Calculated properties

As measured, unstrained SnRb2Cl6 (Fm-3m) has a highest zone-centre phonon of 318.2 cm⁻¹ (single crystal, 295 K, Raman). vacancy-ordered double perovskite SnRb₂Cl₆ (under uniaxial strain of +1% in the [001] direction) was studied in r²SCAN+D3(BJ) (remark: without LO-TO splitting), where its highest phonon wavenumber at q = 0 (without LO–TO splitting) equals 313 cm^-1.
Experimentally, CdS (F-43m) has a highest zone-centre phonon of 246 cm⁻¹ (film, 4.1 nm, 100 K, in situ resonant Raman). Within GGA-PBEsol, wurtzite CdS [#186] (under uniaxial strain of +2% in the [112̄0] direction) (remark: without LO-TO splitting) is found to have a highest phonon wavenumber at q = 0 (without LO–TO splitting) of 294 cm^-1.
Within PET-MAD-S 1.6 (machine-learned potential), trigonal ZnMg₅S₂Te₄ [#156] (+1.2% equibiaxial strain in (0001)) (remark: without LO-TO splitting) is found to have a highest phonon wavenumber at q = 0 (without LO–TO splitting) of 370 cm^-1.
Within MACE-MPA-0 (machine-learned potential), Hg2Al [P63mc] (remark: without LO-TO splitting) is found to have a highest phonon wavenumber at q = 0 (without LO–TO splitting) of 166 cm^-1.
cubic TaFeF₆ [#225] (uniaxial [001] strain of +2%, laterally clamped) was studied in GGA-PBEsol (remark: without LO-TO splitting), where its highest phonon wavenumber at q = 0 (without LO–TO splitting) equals 569 cm^-1.
Within r2SCAN meta-GGA, Cu2Sb-type MnAlGe [P4/nmm] (remark: without LO-TO splitting) is found to have a highest phonon wavenumber at q = 0 (without LO–TO splitting) of 344 cm^-1.
Within HSE06 hybrid DFT, cubic PdPt₄La [#216] (remark: without LO-TO splitting) is found to have a highest phonon wavenumber at q = 0 (without LO–TO splitting) of 235 cm^-1.
MgPd5Te [P4/mmm] was studied in PET-OMat-S (machine-learned potential) (remark: without LO-TO splitting), where its highest phonon wavenumber at q = 0 (without LO–TO splitting) equals 248 cm^-1.
In experiments on unstrained GeTe (rhombohedral ferroelectric, R3m), the highest zone-centre phonon is 127 cm⁻¹ (Raman scattering). Within AM05, alpha-GeTe [R3m] (+1.5% shear strain between [0001] and [1-100]) (remark: without LO-TO splitting) is found to have a highest phonon wavenumber at q = 0 (without LO–TO splitting) of 123 cm^-1.
Within GGA-PBEsol, orthorhombic Pd₃PtTi₂ [#25] (remark: without LO-TO splitting) is found to have a highest phonon wavenumber at q = 0 (without LO–TO splitting) of 239 cm^-1.
AuSnSb [P213] was studied in GGA-PBEsol (remark: without LO-TO splitting), where its highest phonon wavenumber at q = 0 (without LO–TO splitting) equals 163 cm^-1.
Within GFN1-xTB (tight binding), WNbS2Se2 [P-6m2] (remark: without LO-TO splitting) is found to have a highest phonon wavenumber at q = 0 (without LO–TO splitting) of 433 cm^-1.